Calculated properties

1. TiNb2Ni2Ru [I4/mmm]: r2SCAN+rVV10 calculated electronic band gap 0.0 eV
2. RuPSe [P21/c], (001)-plane biaxial strain: +2.25%: r2SCAN E_strained − E_unstrained 19.72 meV per atom, ⟨σ∥⟩ (tension positive) 8.172 GPa
3. TiRh3 [Pm-3m], -3% uniaxial deformation along [111]: BLYP mean atomic volume 15 Å³/atom [expt.: unstrained TiRh3 (Pm-3m): volume = 13.96 Å³/atom (diffraction)]
4. BiIn2ScTe6 [Cm]: HSE06+D3(BJ) mean atomic volume 30 Å³/atom
5. Ta3TiC4 [Pmmm]: WC ΔEf -0.8 eV/atom
6. ScAl2B2N5 [Imm2], constrained to the GaAl2B2N5 lattice: SCAN calculated Eg (direct) 2.439 eV
7. Ni3C [R-3c], +2.4% biaxial strain in the (0001) plane: HSE06 density of states N(E) averaged over approximately EF ± 0.2 eV 0.346 states/eV per atom, E_strained − E_unstrained 8.576 meV per atom, ⟨σ∥⟩ (tension positive) 6.031 GPa
8. Sr3GeN3 [R-3]: r2SCAN+SOC mean atomic volume 19 Å³/atom
9. Hf2ZrSe4Te2 [P3m1]: LDA density of states N(E) averaged over approximately EF ± 0.2 eV 0.209 states/eV per atom
10. Ag5Pb [R32]: PBEsol mean atomic volume 18 Å³/atom
11. CaAgCu4 [F-43m]: PET-MAD-S 1.6 (machine-learned potential) ΔEf -0.1 eV/atom
12. rhombohedral KNbO3 [R3m]: r2SCAN (remark: without LO-TO splitting) ω_max(Γ) 591 cm^-1 [expt.: highest zone-centre phonon = 600 cm⁻¹ (A1(TO) frequency)]
13. Be3ZnTe4 [P-43m]: r2SCAN average electronic part of the relative permittivity 7.118, zero-frequency electronic refractive index (directional average) 2.668, signed birefringence (nε − nω) 0.000
14. Sc2ZnO4 [R3m]: PBEsol C13 97.52 GPa, C33 234.4 GPa, C44 54.38 GPa, polycrystalline Poisson's ratio ν (Hill average) 0.341, vL (polycrystal) 7.458 km s⁻¹, speed of sound (shear waves, polycrystal) 3.666 km s⁻¹
15. CdZn3SeTe3 [Amm2], (010)-plane biaxial strain: +0.5%: PET-OMAD-S (machine-learned potential) mean atomic volume 28 Å³/atom
16. NiAuSn [I4/mmm], +1.5% uniaxial strain along [100]: HSE06 mean atomic volume 17 Å³/atom
17. Li2In [Cmcm]: r2SCAN ΔEf -0.4 eV/atom
18. CdHgZn2Te4 [P-42m]: PET-OMat-S+D3(BJ) (machine-learned potential) Hill-averaged shear modulus GH 16.57 GPa, aggregate Young's modulus Y (VRH) 44.12 GPa, C11 55.98 GPa, C12 36.77 GPa, C13 37.35 GPa, C33 57.21 GPa
19. Ba2RhTaO6 [Fm-3m]: LDA (remark: without LO-TO splitting) ω_max(Γ) 823 cm^-1
20. TaWGeSi3 [P4mm], (100)-plane biaxial strain: +0.8%: PBEsol density of states N(E) averaged over approximately EF ± 0.2 eV 0.236 states/eV per atom, E_strained − E_unstrained 2.079 meV per atom, ⟨σ∥⟩ (tension positive) 2.998 GPa
21. Ba5Au2O8 [I4/mmm]: r2SCAN ΔEf -2.1 eV/atom
22. Pt2ZnGa2 [P-3m1]: HSE12s (remark: without LO-TO splitting) ω_max(Γ) 227 cm^-1
23. Ag3NbS2Te2 [Cmm2]: PBEsol speed of sound (shear waves, polycrystal) 1.613 km s⁻¹, Debye temperature from elastic wave velocities 175.7 K
24. Ru4As6BiP [Cm]: HSE06 (remark: doubtful) hole effective mass (harmonic mean over directions) 0.260 mₑ
25. Bi3PS2 [Immm]: LDA calculated electronic band gap 0.0 eV
26. MnCr2Te4 [P-1]: LDA (remark: doubtful: it includes the strain energy of another functional's geometry) ΔEf -0.1 eV/atom
27. MgCd2HgS4 [Pm], +2.4% uniaxial deformation along [001]: PBEsol E_strained − E_unstrained 2.086 meV per atom, uniaxial normal stress (compression negative) 1.173 GPa
28. Ta2NbIr [P4/mmm]: HSE06 min. optical phonon freq. at Γ (imag. as negative) 108.4 cm^-1
29. Cs2SnHgBr6 [R-3], +3.6% biaxial strain in (0001), no Poisson relaxation: vdW-DF E_strained − E_unstrained 17.58 meV per atom, ⟨σ∥⟩ (tension positive) 1.875 GPa
30. YIn2AlN4 [Cmmm]: PBEsol calculated electronic band gap 0.5 eV
31. YNiP2 [I-4m2]: r2SCAN bulk resistivity × MFP, basal plane 17.20 10⁻¹⁶ Ω m², ρ × λ parallel to the c axis 13.90 10⁻¹⁶ Ω m²
32. SrScAu2Ga2 [P-3m1]: PET-OMAD-S (machine-learned potential) (remark: without LO-TO splitting) ω_max(Γ) 213 cm^-1